DFT results

| formula | symmetry | system | functional | remark | top zone-centre optical mode [cm^-1] | experiment |
|---|---|---|---|---|---|---|
| rhombohedral WPt5 | R32 | - | EAM (force field) | without LO-TO splitting | 151 | - |
| trigonal Sn2As2Te5 | P-3m1 | biaxial ε∥ = +2%, (0001) plane | rVV10 | without LO-TO splitting | 156 | - |
| trigonal Li2Nb2Se3S | P3m1 | - | DFT (PBEsol) | without LO-TO splitting | 418 | - |
| orthorhombic Ca2HgF6 | Immm | biaxial ε∥ = +1.2%, (001) plane | r2SCAN meta-GGA | without LO-TO splitting | 371 | - |
| cubic IrPtSi | F-43m | - | BLYP | without LO-TO splitting | 322 | - |
| Sc2ZrGa | P4/mmm | - | DFT (PBEsol) | without LO-TO splitting | 212 | - |
| trigonal Ga3AsSb2 | P3m1 | - | DFT (PBEsol) | without LO-TO splitting | 248 | - |
| orthorhombic MgCdZn2O4 | Amm2 | - | r2SCAN meta-GGA | without LO-TO splitting | 590 | - |
| monoclinic Au2Ga2Te3Se | C2 | biaxial ε∥ = -3.6%, (001) plane | SevenNet-l3i5 (machine-learned potential) | without LO-TO splitting | 198 | - |
| AlB2-type CaSi2 | P6/mmm | at 2.5 GPa | HSE06 hybrid DFT | without LO-TO splitting | 465 | CaSi2 (layered Zintl phase, R-3m) at ambient pressure: highest zone-centre phonon 415 cm⁻¹ (powder, Raman spectroscopy) |
| tetragonal Hg4SSeTe2 | I-42m | under uniaxial strain of -2.4% in the [110] direction | PET-OMat-S+D3(BJ) (machine-learned potential) | without LO-TO splitting | 235 | - |
| 1T-NbSe2 | - | - | vdW-DF-C09 | without LO-TO splitting | 304 | - |